Simulation summary

Within HSEsol, Ba2SeTe (space group R-3m) is found to have a computed band gap of 2.2 eV. Within HSE03, Au₂HgSnTe₄ (space group I-42m) is found to have a computed band gap of 0.0 eV. Within HSE06+D3, 3R-gallium(II) selenide (+2% [1$\bar{1}$00] uniaxial strain) is found to have a computed band gap of 1.7 eV. As measured, unstrained GaSe (R3m) has a band gap of 2.0 eV. Within mTASK, Pb$_{3}$MgSe$_{2}$Te$_{2}$ (space group #160) is found to have a computed band gap of 1.5 eV. potassium lanthanum sulfide (space group #166) (+3% [1$\bar{1}$00] uniaxial strain, lateral dimensions fixed) was studied in SOGGA, where its computed band gap equals 2.5 eV. In the lab, KLaS2 (R-3m) shows an optical gap of 3.82 eV (at room temperature, from the photoluminescence excitation spectrum, on a lightly Eu-doped single crystal). Within GAM, monoclinic AgCNS (+1.5% shear, axes [010] and [100]) is found to have a computed band gap of 2.8 eV. Experiment gives AgCNS (C2/c) a band gap of 3.4 eV (powder, nanostructure, diffuse reflectance). InAlO$_{3}$ (space group #160) (-3.6% equibiaxial strain in (11$\bar{2}$0), other strain components zero) was studied in LAK, where its computed band gap equals 3.6 eV. Ga$_{2}$Se$_{2}$Te (space group #109) (+4.5% equibiaxial strain in (100), other strain components zero) was studied in DFT-HSE06, where its computed band gap equals 2.2 eV. Within HISS, Zr$_{3}$Ti$_{3}$Ge$_{2}$As (space group #189) (+2% equibiaxial strain in (0001), other strain components zero) is found to have a computed band gap of 0.0 eV. Within HISS+SOC, LaScAu2O6 (space group P2/m) is found to have a computed band gap of 1.8 eV. Within DFT-r2SCAN, Hg2ZnSeTe2 (space group Imm2) (-2.4% uniaxial strain along [100]) is found to have a computed band gap of 0.0 eV. Cd$_{2}$Sn$_{2}$P$_{3}$Sb (space group #5) ((010) biaxial strain, ε = +3%) was studied in HISS, where its computed band gap equals 0.9 eV. Within DFT-r2SCAN, BaMg2PtAu (space group I4mm) is found to have a computed band gap of 0.0 eV. CuSiAsS (space group #160) was studied in B3PW91, where its computed band gap equals 1.4 eV. Within SCAN, LaWN3 (space group P21/m) is found to have a computed band gap of 1.9 eV. Experimentally, LaWN3 (R3c) has a band gap of 1.2 eV (powder). Within SCAN0, TaIrCoAl (space group #160) is found to have a computed band gap of 1.9 eV. Within HISS, WMoSi$_{2}$ (space group #44) is found to have a computed band gap of 0.0 eV. Within DFT-HSE06, Y$_{2}$HfP$_{3}$ (space group #139) is found to have a computed band gap of 0.0 eV. Within DFT-HSE06, TiMoCu (space group #129) is found to have a computed band gap of 0.0 eV. Within DD-r2SCANH, tetradymite-type Bi$_{2}$Te$_{2}$Se (+1.8% shear, axes [11$\bar{2}$0] and [1$\bar{1}$00]) is found to have a computed band gap of 0.7 eV. Measurements on Bi2Te2Se (R-3m) find a band gap of 0.3 eV (n-type). Within DFT-HSE06, Pb$_{6}$CdSe$_{7}$ (space group #139) ((110) biaxial strain, ε = +1%) is found to have a computed band gap of 1.0 eV. La$_{2}$YCu$_{3}$O$_{6}$ (space group #12) was studied in N12, where its computed band gap equals 2.9 eV. Within DD-r2SCANH, YGaAl$_{2}$N$_{4}$ (space group #25) is found to have a computed band gap of 3.5 eV. Within DFT-HSE06, AlB2N2P (space group I-4m2) (at 5 GPa) is found to have a computed band gap of 2.1 eV.